Simulation summary

B19 WIr, (010) biaxial strain, ε = -2.25%; r2SCAN meta-GGA; lattice parameter a: 4.357 Å; b lattice parameter: 2.805 Å; lattice constant c: 4.718 Å; volumetric mass density: 21.66 g/cm³; mean NN distance: 2.684 Å; smallest first-neighbour distance of iridium: 2.684 Å; vs expt.: WIr (Pmma): a = 4.452, b = 2.76, c = 4.811 Å (diffraction, on the paper's own axes)